Simulation summary

## Zn4MgS4Se (R3m, rhombohedral), (0001) plane strained biaxially by +1%
DFT (r2SCAN) results
E_strained − E_unstrained: 1.823 meV/atom
average in-plane stress (tensile positive): 1.385 GPa

## Na2CaSnBr6 (sodium calcium tin bromide) (R3, rhombohedral)
MACE-MPA-0 (machine-learned potential) results
formation energy: -1.63 eV per atom

## GeSnSTe (C2/m, monoclinic)
DFT (r2SCAN) results
formation energy: -0.18 eV per atom

## Mg3Zn2O5 (I4/mmm), +1.8% shear strain between [001] and [100]
DFT-PBEsol results
lowest zone-center optical phonon frequency (negative if imaginary): 115.9 cm^-1
orientation-averaged phonon thermal conductivity at 300 K: 12.66 W/m·K
lattice contribution to the thermal conductivity normal to the c axis at 300 K: 13.90 W/m·K
average lattice thermal conductivity of the isotopically pure crystal at 300 K: 12.93 W/m·K

## WC-type MoP, (11-20) plane strained biaxially by +2%
hybrid DFT (HSE06) results
remark: without LO-TO splitting
highest phonon wavenumber at q = 0 (without LO–TO splitting): 407 cm^-1
experiment: unstrained MoP (P-6m2): highest zone-centre phonon = 409 cm⁻¹ (single crystal, Raman at room temperature)

## 3R-InCuO2, -0.75% [11-20] uniaxial strain
AM05 results
E_strained − E_unstrained: 0.383 meV/atom
uniaxial stress (tension positive): -1.001 GPa

## SrPt3Tl2 (P6/mmm)
hybrid DFT (HSE06) results
bulk modulus K: 109 GPa

## WP2 (tungsten phosphide) (Cmc21, orthorhombic), (100) plane strained biaxially by +1%
MACE-MPA-0 (machine-learned potential) results
lowest zone-center optical phonon frequency (negative if imaginary): 92.46 cm^-1

## 27R-SiC, -3% [1-100] uniaxial strain
SOGGA results
cell volume per atom: 10.1 A^3/atom
experiment: unstrained SiC (27-layer polytype, R3m): volume = 10.34 Å³/atom (diffraction)

## Ba2AuO2I (R-3m)
DFT-PBEsol results
remark: doubtful
hole effective mass m_h* harmonically averaged over directions: 3.962 m₀

## hcp Tl
DFT (LDA) results
cell volume per atom: 27.3 A^3/atom
experiment: volume = 28.04 Å³/atom (5 K, diffraction)

## Ru2Si (ruthenium silicide) (P-62m, hexagonal)
PET-OMat-S (machine-learned potential) results
lowest zone-center optical phonon frequency (negative if imaginary): 108.3 cm^-1

## Cd3HgSTe3 (R3m, rhombohedral)
DFT-PBEsol results
Voigt–Reuss–Hill shear modulus: 14.15 GPa
Hill-averaged Young's modulus: 38.36 GPa
elastic stiffness c11: 66.64 GPa
elastic stiffness c12: 34.41 GPa
elastic stiffness c13: 30.92 GPa
elastic stiffness c33: 73.13 GPa

## BiMgS2I (C2/m, monoclinic)
DFT (r2SCAN) results
cell volume per atom: 26.1 A^3/atom

## Ag2InGaSe4 (silver indium gallium selenide) (I-4, tetragonal), lattice parameters set to Ag2InGaS4 values
RS-DDH+SOC results
calculated smallest direct gap: 1.313 eV
experiment: unstrained AgGa0.5In0.5Se2 (alloy, I-42d): band gap = 1.4 eV (optical transmission edge)

## SiSSe (Ima2, orthorhombic), under an applied pressure of 4 GPa
r2SCAN+D3(BJ) results
lowest zone-center optical phonon frequency (negative if imaginary): 103.6 cm^-1

## zircon-type VLaO4, under an applied pressure of 3 GPa
DFT (r2SCAN) results
static dielectric constant: 11.4

## hcp In (P63/mmc)
mBEEF results
cell volume per atom: 26.4 A^3/atom
experiment: In (I4/mmm): volume = 26.02 Å³/atom (diffraction)

## Pd3Si (palladium silicide) (C2/m, monoclinic)
PET-MAD-S 1.6 (machine-learned potential) results
cell volume per atom: 14.4 A^3/atom

## Mg2CdZnO4 (magnesium cadmium zinc oxide) (Cm, monoclinic), (001) plane strained biaxially by +1%
hybrid DFT (HSE06) results
calculated smallest direct gap: 2.943 eV

## LiScTe2 (lithium scandium telluride) (P-3m1, trigonal)
PET-OMAD-S (machine-learned potential) results
Voigt–Reuss–Hill shear modulus: 26.56 GPa
Hill-averaged Young's modulus: 62.98 GPa
elastic stiffness c11: 77.36 GPa
elastic stiffness c12: 21.94 GPa
elastic stiffness c13: 14.07 GPa
elastic stiffness c33: 52.89 GPa

## Sn2TeSe4S2 (C2, monoclinic)
SCAN results
remark: doubtful: it includes the strain energy of another functional's geometry
mixing energy relative to Sn2TeS6 and Sn2TeSe6 in the P-31m structure: 2.766 meV/atom

## BaSr2Hf3O9 (barium strontium hafnium oxide) (P4/mmm, tetragonal)
hybrid DFT (HSE06) results
calculated E_gap: 5.26 eV

## CaS3 (calcium sulfide) (Aea2, orthorhombic)
DFT (r2SCAN) results
lowest zone-center optical phonon frequency (negative if imaginary): -51.16 cm^-1